Simulation summary

Ir8Rh, thin film exposing the (100) face, slab thickness ca. 8 Å, Miller indices {110} in the underlying cubic lattice, Ni substitution at the outermost Ir positions | r2SCAN | magnetic moment per atom 0.41 μB per atom
Pd4BiAs3(010) slab (Imm2, No. 44), 6.0 Å thick | HSE06 | work function 5.11 eV
HfPtPd2(001) slab (Cmcm, No. 63), 9.2 Å thick | HSE12s | calculated VBM–CBM gap 0.00 eV
Mn3Co4Ga(100) slab (I4/mmm, No. 139), 4.0 Å thick | PBEsol | surface energy σ 2.65 J m⁻²
γ-indium(II) selenide (R3m, No. 160) | TM | calculated max. energy gap near EF 0.690 eV | calculated E_gap (HOMO-LUMO) 0.690 eV [experiment: band gap 1.35 eV (at an unstated temperature, from exciton peaks in transmission)]
SnGe2Si13 (P-42m, No. 111), neutral vacant Si site (site 2 of 4), simulation box of 32 atoms | TASK | calculated E_gap (HOMO-LUMO) 0.000 eV
K2RuF6 (P-3m1, No. 164) | HSE06 | maximum atom-resolved spin moment 1.661 μB
Ta2Ni3Zn(10-10) slab (P6_3/mmc, No. 194), 8.4 Å thick | HSEsol (remark: doubtful: it includes the strain energy of another functional's geometry) | surface energy σ 2.81 J m⁻²
Zr6RuTe2 (P31m, No. 157) | HSE06 | density of electronic states g(E) within roughly 0.4 eV on either side of the Fermi level 0.557 states/eV per atom
Y5RuCu4(110) slab (P4/mmm, No. 123), 7.2 Å thick | r2SCAN | work function 3.36 eV
titanium disilicide (C2/c, No. 15) | r2SCAN | a 3.527 Å | b-axis lattice constant 13.51 Å | lattice parameter c 3.566 Å
Sr2V2O7, (110) film, about 12 Å thick (on the ordered crystal's own axes) | r2SCAN | ionization potential 6.45 eV
Ba2TaRuO6 (P4/mmm), P substituting for O (next to 2 Ta), 1 in 24 | optB86b-vdW | density of electronic states g(E) within roughly 0.4 eV on either side of the Fermi level 0.343 states/eV per atom | spin polarization near the Fermi level -21.48 % | net spin magnetization integrated over the cell 3.907 μB | maximum atom-resolved spin moment 0.702 μB
MgZrGa2 (P4/mmm, No. 123), neutral vacant Ga site, 32-atom cell, μi = μi(pure element) | MS0 (remark: doubtful: it includes the strain energy of another functional's geometry) | ΔEf 1.65 eV
Ti2ZrMoSe8 (C2/m, No. 12), atomically thin sheet, 2L | LDA (remark: doubtful) | work function 5.59 eV
ZrFeZn4 (F-43m, No. 216), Ni substitutional on Fe, 1/4 substitution | PBEsol | density of electronic states g(E) within roughly 0.4 eV on either side of the Fermi level 0.698 states/eV per atom
HgZnS2 (Pna2_1, No. 33) | r2SCAN | direction-averaged hole mass mh (harmonic mean) 0.310 mₑ
SbSeCl (R-3m, No. 166), atomically thin sheet, 1L | LDA (remark: doubtful) | ionization potential 6.75 eV
Sn3Ge7Si2 (Cm, No. 8), As substitutional on Ge (site 3 of 7), 1/21 substitution | HSE06 (remark: doubtful: it includes the strain energy of another functional's geometry) | substitution energy E_sub 0.55 eV
Pd2Al(100) slab (Pnma, No. 62), 8.1 Å thick | PBEsol | work function 4.39 eV
SrV3O7 (Pmmn, No. 59) | r²SCAN+rVV10 | maximum atom-resolved spin moment 0.779 μB
orthorhombic-II hafnium(IV) oxide, Au substitutional on Hf, 1/8 substitution | r²SCAN+rVV10 | net spin magnetization integrated over the cell 1 μB | maximum atom-resolved spin moment 0.315 μB
orthorhombic AgCNS (Pnnm), Fe substituting for Ag, 1 in 8 | AM05 | net spin magnetization integrated over the cell 3 μB | maximum atom-resolved spin moment 2.702 μB
KHgS (C2/m) | PBEsol | V/N 27.5 Å^3/atom